DFT results

Crystal	Symmetry	System	Theory	Remark	Result	expt.
Fe	I4/mmm	-3.6% biaxial strain in the (110) plane	PET-OMat-S (machine-learned potential)	doubtful: it relaxed to a cell whose proportions differ from the given one's by over 8%	V/N 10.1 Å3/atom	unstrained Fe (Im-3m): volume 11.78 Å³/atom (diffraction)
rock-salt YS	Fm-3m	at 1.5 GPa	DFT-PBEsol	-	D(E) averaged from about 0.2 eV below to about 0.2 eV above E_F 0.429 states/eV per atom; avg. Fermi velocity v_F 9.154 10⁵ m/s; temperature of fusion (T_fus) 2743 K	YS (Fm-3m) at ambient pressure: melting point 2038 °C
aluminum iodide	-	two-dimensional structure, +1% biaxial strain in its plane	hybrid DFT (HSE06)	-	calculated minimum direct band gap 3.456 eV	-
yttrium tantalate	#115	at 4.5 GPa	SevenNet-l3i5 (machine-learned potential)	-	V/N 11.3 Å3/atom	YTaO4 (P2/c) at ambient pressure: volume 12.22 Å³/atom (diffraction)
high quartz (silica)	-	-2% biaxial strain in the (0001) plane	DFT-PBE	-	strain energy per atom 5.338 meV per atom; mean biaxial stress (tension positive) -2.868 GPa	-
In4CdAs4S	#160	+0.5% biaxial strain in the (10-10) plane	DFT (LDA)	-	strain energy per atom 0.399 meV per atom; mean biaxial stress (tension positive) 0.489 GPa	-
fcc nickel	-	-	DFT-PBE	-	net magnetic moment μ 0.66 μB per atom	saturation moment per atom 0.606 μB (fcc, 0 K)
NbMn3Li2O8	#9	-	PBE+U	-	ΔH_f -2.37 eV atom⁻¹	-
B6P3AsSb2	#6	-	DFT-PBEsol	-	mean B-site bond distance (CN = 4) 2.086 Å	-
TaSi	#65	-	DFT-PBE	-	compression modulus 180 GPa	-
Sn4S5Se3	P3m1	-	PBEsol0	-	calculated minimum direct band gap 2.060 eV	SnS1.25Se0.75 (alloy, P-3m1): optical gap 1.71 eV (300 K, piezoreflectance)
Sn2ZnNi	#164	at 2.5 GPa	DFT-PBEsol	-	D(E) averaged from about 0.2 eV below to about 0.2 eV above E_F 0.370 states/eV per atom; avg. Fermi velocity v_F 9.152 10⁵ m/s	-
Pd3AlPb2Br2	Imm2	at 4.5 GPa	rev-vdW-DF2	-	largest Br–ligand distance in the first coordination shell 2.854 Å; relative volume change -10.87 %	-
TiSnSi2O8	Immm	-	DFT-PBEsol	without LO-TO splitting	highest Γ-point phonon frequency 838 cm^-1	-
Ni3Pt2Fe3	#47	+1.5% shear strain between [100] and [010]	DFT-PBEsol	-	net magnetic moment μ 1.47 μB per atom	-
Cs2FBr	#123	-	PET-MAD-S 1.6 (machine-learned potential)	-	lowest zone-center optical phonon frequency (negative if imaginary) -72.05 cm^-1	-
ordered Ba0.5Sr0.5Fe2Se3	#38	no spin	DFT-PBEsol	-	D(E) averaged from about 0.4 eV below to about 0.4 eV above E_F 0.734 states/eV per atom; E − E_FM (reference started ferromagnetic) -35.75 meV per Fe atom	-
YSr2SbO6	#225	-	DFT-PBEsol	doubtful	harmonic mean of the directional hole effective masses 1.282 m₀	-
AlGa2As3	#156	-	rSCAN	-	calculated VBM–CBM gap 0.88 eV	-
Si2CGe	#156	at 8 GPa	DFT-PBEsol	-	calculated density 4.355 g/cm3; average nearest-neighbor distance 2.059 Å; shortest bond length from C to its first coordination sphere 1.812 Å; largest C–ligand distance in the first coordination shell 1.935 Å; relative volume change -9.702 %	-
MoNb3O8	#65	-1% biaxial strain in the (100) plane	DFT (r2SCAN)	-	D(E) averaged from about 0.4 eV below to about 0.4 eV above E_F 0.267 states/eV per atom; spin polarization near the Fermi level -29.11 %; largest on-site spin moment 1.964 μ_B; strain energy per atom 4.997 meV per atom; mean biaxial stress (tension positive) -6.226 GPa	-
rock-salt ZrN	Fm-3m	at 8 GPa	DFT-PBEsol	-	lattice parameter a 4.502 Å; calculated density 7.660 g/cm3; average nearest-neighbor distance 2.251 Å; shortest bond length from Zr to its first coordination sphere 2.251 Å; largest Zr–ligand distance in the first coordination shell 2.251 Å; relative volume change -2.752 %	ZrN (B1, Fm-3m) at ambient pressure: density 7.3 g/cm³ (X-ray); ZrN (fcc, Fm-3m) at ambient pressure: a = 4.578 Å
ordered Al0.5Ga0.5BN2	#38	-1% uniaxial strain along [001]	DFT (LDA)	doubtful	effective mass of electrons 0.66 m₀	-
lithium sulfide	#225	on the lattice of Li2Se	GW (G₀W₀@PBE)	-	calculated minimum direct band gap 5.226 eV	-
cubic barium stannate	-	-1% uniaxial strain along [111]	rigid-ion Morse (force field)	-	V/N 14.0 Å3/atom	unstrained BaSnO3 (Pm-3m): volume 13.87 Å³/atom (diffraction)
In4NP2Sb	P-4m2	-	revTPSS	-	calculated VBM–CBM gap 0.00 eV	-
Ir4InCuO8	#216	-	DFT-PBE	-	D(E) averaged from about 0.4 eV below to about 0.4 eV above E_F 0.297 states/eV per atom	-
SnRu2PbO6	#123	-	PET-OMat-S (machine-learned potential)	-	lowest zone-center optical phonon frequency (negative if imaginary) -151.7 cm^-1	-
SnRuSr2O6	#123	at 5 GPa	r²SCAN+rVV10	-	net magnetic moment μ 0.20 μB per atom	-
WSnO5	#107	-	DFT-PBEsol	-	calculated density 4.881 g/cm3; average nearest-neighbor distance 1.854 Å; lattice parameter a 5.288 Å; cell parameter along the c axis 9.307 Å; mean Sn-site bond distance (CN = 5) 1.987 Å	-
lithium hexafluorostannate	#162	+1% uniaxial strain along [11-20], other dimensions held	DFT (r2SCAN)	-	static dielectric constant κ 6.7	-
MoReSe4	P-6m2	on the lattice of MoReS4	DFT (LDA)	-	D(E_F) 0.450 states/eV per atom	-